Simulation summary

rVV10 run on Te₄Sb₃AsBr₄ (#8), at the lattice parameters of Te₄Sb₃AsI₄ (remark: without LO-TO splitting) finished: ω_max(Γ) = 178 cm⁻¹
GGA-PBEsol run on Ga₃Rh₂Y (#191) (remark: without LO-TO splitting) finished: ω_max(Γ) = 290 cm⁻¹
GGA-PBEsol run on W₅Ti₃ (#5) (remark: without LO-TO splitting) finished: ω_max(Γ) = 283 cm⁻¹
r²SCAN run on Be2Cd3SSe4 (Imm2) (remark: without LO-TO splitting) finished: ω_max(Γ) = 502 cm⁻¹
PET-MAD-S 1.6 (machine-learned potential) run on Ga₂AgLiS₄ (#121) (remark: without LO-TO splitting) finished: ω_max(Γ) = 397 cm⁻¹
HSE run on CuCa₂O₄ (#139), at the lattice parameters of Sr₂CuO₄ (remark: without LO-TO splitting) finished: ω_max(Γ) = 543 cm⁻¹
r²SCAN run on Mg2CdZn3S6 (P3m1) (remark: without LO-TO splitting) finished: ω_max(Γ) = 411 cm⁻¹
GFN1-xTB (tight binding) run on ordered In₀.₈Al₀.₂N (#160) (remark: without LO-TO splitting) finished: ω_max(Γ) = 507 cm⁻¹
PET-OMat-S (machine-learned potential) run on zinc-blende GaAs (#216) (remark: without LO-TO splitting) finished: ω_max(Γ) = 252 cm⁻¹; vs observed: highest zone-centre phonon 269.1 cm⁻¹ (polycrystal, 295 K, micro-Raman)
GGA-PBEsol run on GaAgPt₂ (#139) (remark: without LO-TO splitting) finished: ω_max(Γ) = 209 cm⁻¹
GGA-PBEsol run on HfPd5 (Cmmm) (remark: without LO-TO splitting) finished: ω_max(Γ) = 207 cm⁻¹
PET-OMat-S (machine-learned potential) run on AuIrHf₄ (#123), uniaxial strain ε = +1% along [001] (remark: without LO-TO splitting) finished: ω_max(Γ) = 170 cm⁻¹